First-principles data

We ran GGA-PBEsol on Al3NSb2 (P3m1) and found that its density is 4.184 g/cm³, its mean distance to the nearest neighbour is 2.272 Å, its lattice constant a is 4.055 Å, its lattice constant c is 18.87 Å and its mean distance from the N site to its 4 nearest neighbours is 2.164 Å. When monoclinic HfW3O8 (P2/m, No. 10) is calculated with GGA-PBEsol, the calculated band gap is 0.00 eV. We ran GGA-PBEsol on tetragonal K2TaNbS6 (P4/m, No. 83) (under 6 GPa) and found that its density of states within about 0.2 eV of the Fermi level is 0.254 states/eV per atom. We ran vdW-DF2 on tetragonal Mo5B2Si (I4/mcm, No. 140) (under 2.5 GPa) and found that its calculated band gap is 0.00 eV. In experiments on Mo5B2Si (Mo5B2Si type (T2 phase), I4/mcm) at ambient pressure, the band gap is 0 eV (a metal, no gap). When C14 Laves phase NbFe2 (P63/mmc) (-4.5% biaxial strain in the (0001) plane) is calculated with GGA-PBE (remark: doubtful), the magnetic moment is 0.21 μB/atom. When orthorhombic ScNbO4 (Cmmm, No. 65) is calculated with AM05, the volume is 12.0 Å³/atom. We ran SevenNet-l3i5 (machine-learned potential) on HfMo2N3 (P-6m2) and found that its volume is 10.7 Å³/atom. We ran GGA-PBE on B2 CdAg and found that its density is 9.373 g/cm³, its mean distance to the nearest neighbour is 2.938 Å, its lattice constant a is 3.392 Å and its mean distance from the Cd site to its 8 nearest neighbours is 2.938 Å. In the lab, CdAg (Pm-3m) shows a = 3.32 Å (CsCl type). When RbFeSn3O8 (Cm) is calculated with r²SCAN, the largest spin moment on one atom is 4.140 μB. When BN (P-6m2) (at 8 GPa) is calculated with GW (G0W0 from PBE), the calculated band gap is 5.76 eV. Experimentally, BN (P-6m2) at ambient pressure has an optical gap of 6.04 eV (deep-UV cryogenic micro-photoluminescence of the exciton). When FeB-type LaSi (under 3 GPa) is calculated with GGA-PBEsol, the lattice constant a is 8.252 Å, the lattice constant b is 3.908 Å, the lattice constant c is 5.915 Å, the density is 5.815 g/cm³, the mean distance to the nearest neighbour is 2.767 Å and the shortest distance from La to its first shell of neighbours is 3.075 Å. Measurements on LaSi (Pnma) find a = 8.392, b = 3.999, c = 6.062 Å (X-ray diffraction, on the paper's own axes). Measurements on LaSi (orthorhombic, Pnma) at ambient pressure find a density of 5.386 g/cm³ (X-ray density). We ran GGA-PBEsol on CdHgSeTe (P3m1) and found that its formation energy is -0.30 eV/atom. When LiI (Fm-3m) is calculated with PBE+D3(BJ), the volume is 25.2 Å³/atom. When it is measured, the volume is 27.00 Å³/atom (diffraction). When trigonal VSe2 (P-3m1, No. 164) is calculated with GGA-PBE, the magnetic moment is 0.00 μB/atom. We ran HSE on CuAu-ordered Ga2SbAs (P-4m2, No. 115) and found that its calculated band gap is 0.69 eV. In the lab, GaAs0.5Sb0.5 (alloy, F-43m) shows a band gap of 0.81 eV. When monoclinic Ti2ZrMoSi4 (Pm, No. 6) (+1.2% uniaxial strain parallel to [100]) is calculated with GGA-PBE, the calculated band gap is 0.00 eV. We ran GGA-PBEsol on monoclinic Ga5InP4As2 (Cm, No. 8) and found that its volume is 21.7 Å³/atom. We ran GGA-PBE on β-LiAl (Fd-3m, No. 227) (+1% uniaxial strain parallel to [001]) and found that its lowest optical phonon at the zone centre (negative if imaginary) is 261.6 cm⁻¹. When monoclinic Ge2CO6 (C2, No. 5) (+1.6% (001) biaxial strain) is calculated with PBE+D3(BJ), the calculated smallest direct gap is 3.781 eV. When rock-salt GaAs (Fm-3m, No. 225) is calculated with GGA-PBE, the density of states within about 0.2 eV of the Fermi level is 0.578 states/eV per atom, the mean Fermi velocity is 9.144 10⁵ m/s, the shear modulus (Hill average) is 21.42 GPa, the Young's modulus (Hill average) is 58.57 GPa, the energy relative to the zinc blende structure is 310.9 meV/atom and the Poisson's ratio (Hill average) is 0.367. Experimentally, GaAs (F-43m) has a shear modulus of 47 GPa (polycrystal, 298 K), a Young's modulus of 117 GPa and a Poisson's ratio of 0.25. We ran GFN1-xTB (tight binding) on trigonal Al3P2As (P3m1, No. 156) (under +3.38% shear between [11-20] and [1-100]) and found that its energy relative to the unstrained cell is 2.938 meV/atom and its shear stress is 1.296 GPa. When rhombohedral In5P3As2 (R3m, No. 160) (+1% uniaxial strain parallel to [0001]) is calculated with GGA-PBEsol, the volume is 26.7 Å³/atom. When trigonal Si3CGe2 (P3m1, No. 156) is calculated with SCAN (remark: doubtful), the density of states within about 0.2 eV of the Fermi level is 0.086 states/eV per atom. When hexagonal LaCu2 (P6/mmm, No. 191) (under 2 GPa) is calculated with PET-OMat-S (machine-learned potential) (remark: without LO-TO splitting), the highest zone-center phonon is 186 cm-1. We ran GGA-PBEsol on trigonal CdZnS2 (P3m1, No. 156) and found that its volume is 22.0 Å³/atom. When B11 TiAg (P4/nmm) (-0.75% biaxial strain in the (001) plane) is calculated with GGA-PBE (remark: doubtful), the mean Fermi velocity is 2.513 10⁵ m/s. We ran GGA-PBE on hexagonal Ti3V2Ge3 (P6_3/mcm, No. 193) and found that its calculated band gap is 0.00 eV. When hexagonal SnBi (P6_3/mmc, No. 194) is calculated with WC, the density of states within about 0.2 eV of the Fermi level is 0.542 states/eV per atom. When monoclinic RbFePBr (Cc, No. 9) (+1% uniaxial strain parallel to [001]) is calculated with GGA-PBEsol (remark: doubtful), the longest distance from Rb to its first shell of neighbours is 3.894 Å and the mean transverse strain is -0.396 %. We ran GGA-PBE on TiTaN2 (P4/mmm) and found that its volume is 10.2 Å³/atom. When GaAlN2 (Cm) is calculated with GGA-PBE (remark: doubtful: it includes the strain energy of another functional's geometry), the formation energy is -0.91 eV/atom. We ran HSE06@PBE on hexagonal MoSeTe (P-6m2, No. 187) (under +1.8% shear between [11-20] and [1-100]) and found that its calculated smallest direct gap is 1.092 eV.